1. PdPt<sub>2</sub>NiSc<sub>4</sub> (space group R-3m, no. 166): mBEEF mean atomic volume 17.2 Å³/atom
2. Pt<sub>5</sub>SSe<sub>8</sub>Te (space group P3m1, no. 156), +2% biaxial strain in the (0001) plane: r²SCAN+D3(BJ) mean atomic volume 20.9 Å³/atom
3. BaSr3Pt4Te4 (space group C2/m), -0.5% uniaxial strain along [010]: PBEsol mean atomic volume 26.3 Å³/atom
4. Sn<sub>3</sub>Ta<sub>2</sub>S<sub>10</sub> (space group P-3m1, no. 164): r²SCAN+D3(BJ) mean atomic volume 21.5 Å³/atom
5. Hg<sub>2</sub>PoTe (space group P4/mmm, no. 123), +2% uniaxial strain along [110]: r2SCAN mean atomic volume 29.7 Å³/atom
6. BaO₆PW (space group P312): N12 mean atomic volume 13.5 Å³/atom
7. Nb2TiMo (space group P4/mmm), -0.5% uniaxial strain along [001]: r2SCAN mean atomic volume 17.1 Å³/atom
8. orthorhombic tridymite (SiO<sub>2</sub>) (space group C222<sub>1</sub>, no. 20): non-SCC DFTB (tight binding) mean atomic volume 13.9 Å³/atom [measured: volume 15.08 Å³/atom (diffraction)]
9. Ta2ZrS2Se4 (space group P3m1): LDA mean atomic volume 21.3 Å³/atom
10. Sn<sub>3</sub>Hf<sub>2</sub>S<sub>6</sub>Se<sub>4</sub> (space group P3m1, no. 156), at 2 GPa: rev-vdW-DF2 mean atomic volume 22.6 Å³/atom
11. MgSiS<sub>3</sub> (space group C2/c, no. 15): SevenNet-l3i5 (machine-learned potential) mean atomic volume 20.4 Å³/atom
12. Al<sub>4</sub>GaY<sub>2</sub>Si (space group Amm2, no. 38): HSE06 mean atomic volume 19.0 Å³/atom
13. CoPd3 (space group Cmmm): EAM (force field) mean atomic volume 14.0 Å³/atom
14. BiSBr (space group P3m1, no. 156): rev-vdW-DF2 mean atomic volume 29.9 Å³/atom [measured: BiSBr (Pnma): volume 26.00 Å³/atom (diffraction)]
15. HgPd<sub>7</sub> (space group Fm-3m, no. 225): r2SCAN mean atomic volume 15.6 Å³/atom
16. AlInO<sub>3</sub> (space group R3c, no. 161), -1% biaxial strain in the (0001) plane: PBEsol mean atomic volume 10.1 Å³/atom
17. CsKWBr6 (space group F-43m): LDA+U mean atomic volume 28.8 Å³/atom
18. Bi<sub>2</sub>Ba<sub>3</sub>Sb<sub>4</sub> (space group C2/c, no. 15): PBEsol mean atomic volume 37.2 Å³/atom
19. LuCs<sub>3</sub>F<sub>6</sub> (space group Fm-3m, no. 225): WC mean atomic volume 23.4 Å³/atom
20. Mo<sub>4</sub>W<sub>2</sub>Nb (space group C2/m, no. 12), +1.6% uniaxial strain along [001]: r2SCAN mean atomic volume 16.1 Å³/atom
21. InLa<sub>2</sub>Te (space group Pmmm, no. 47): r2SCAN mean atomic volume 34.9 Å³/atom
22. Fe<sub>2</sub>Sr<sub>2</sub>CP<sub>2</sub> (space group C2/m, no. 12): PBEsol mean atomic volume 16.9 Å³/atom
23. Sr<sub>2</sub>OTe (space group P4/nmm, no. 129): HSE06 mean atomic volume 27.2 Å³/atom
24. Mo<sub>5</sub>Ta<sub>2</sub> (space group C2/m, no. 12): HSE06 mean atomic volume 16.0 Å³/atom